When tetragonal InNi2Ce2 in P4/mbm is calculated with PBE, the density of electronic states g(E) within roughly 0.2 eV on either side of the Fermi level is 1.640 states/eV per atom.
We ran PBEsol on rhombohedral GaCo4Ge3 in R3 (biaxially strained by +1% in the (11-20) plane) and found that its density of electronic states g(E) within roughly 0.2 eV on either side of the Fermi level is 0.719 states/eV per atom, its spin polarization P close to the Fermi level is -52.76 %, its maximum spin magnetic moment on a single atom is 0.272 μB, its E_strained − E_unstrained is 2.151 meV/atom and its mean in-plane normal stress in the tension-positive convention is 3.021 GPa.
When monoclinic TaHf2S5Se in Cm (biaxially strained by -1.5% in the (001) plane) is calculated with r2SCAN, the density of electronic states g(E) within roughly 0.2 eV on either side of the Fermi level is 0.271 states/eV per atom.
When cubic SnTaSr2O6 in Fm-3m is calculated with LAK, the density of electronic states g(E) within roughly 0.2 eV on either side of the Fermi level is 0.195 states/eV per atom.
When rhombohedral FeNi in R-3m (under uniaxial strain of +1% in the [0001] direction) is calculated with MS2, the density of electronic states g(E) within roughly 0.2 eV on either side of the Fermi level is 0.840 states/eV per atom, the mean Fermi speed is 3.816 10⁵ m/s, the spin polarization P close to the Fermi level is -63.92 % and the maximum spin magnetic moment on a single atom is 2.641 μB. Experiment gives unstrained FeNi (alloy, Fm-3m) an ordered moment of 2.6 μB (for Fe, neutron diffuse scattering).
We ran PBEsol on tetragonal BiMgBaCl in P4/nmm (under an applied pressure of 0.5 GPa) and found that its density of electronic states g(E) within roughly 0.2 eV on either side of the Fermi level is 0.283 states/eV per atom.
When B2 CuY is calculated with PBEsol, the density of electronic states g(E) within roughly 0.2 eV on either side of the Fermi level is 0.582 states/eV per atom, the mean Fermi speed is 5.840 10⁵ m/s and the melting point is 1217 K. In experiments on CuY (Pm-3m), the melting point is 1220 K (B2).
When CsCl-type ZnLa ((111)-plane biaxial strain: -3%, cell clamped out of plane) is calculated with LDA, the density of electronic states g(E) within roughly 0.2 eV on either side of the Fermi level is 0.901 states/eV per atom, the mean Fermi speed is 5.062 10⁵ m/s, the E_strained − E_unstrained is 20.24 meV/atom and the mean in-plane normal stress in the tension-positive convention is -4.749 GPa.
We ran PBE on tetragonal MnCaSb2 in I4/mmm (remark: not the ground state) and found that its density of electronic states g(E) within roughly 0.2 eV on either side of the Fermi level is 0.631 states/eV per atom, its spin polarization P close to the Fermi level is -4.09 % and its maximum spin magnetic moment on a single atom is 3.419 μB.
When orthorhombic Hf2CSi in Pmmn is calculated with SCAN, the density of electronic states g(E) within roughly 0.2 eV on either side of the Fermi level is 0.244 states/eV per atom.
When a sheet of nickel monotelluride is calculated with LDA, the density of electronic states g(E) within roughly 0.2 eV on either side of the Fermi level is 0.931 states/eV per atom.
We ran PBEsol on tetragonal Ni2ThP2 in P4/nmm (biaxially strained by +0.75% in the (100) plane) and found that its density of electronic states g(E) within roughly 0.2 eV on either side of the Fermi level is 0.452 states/eV per atom, its E_strained − E_unstrained is 1.307 meV/atom and its mean in-plane normal stress in the tension-positive convention is 1.908 GPa.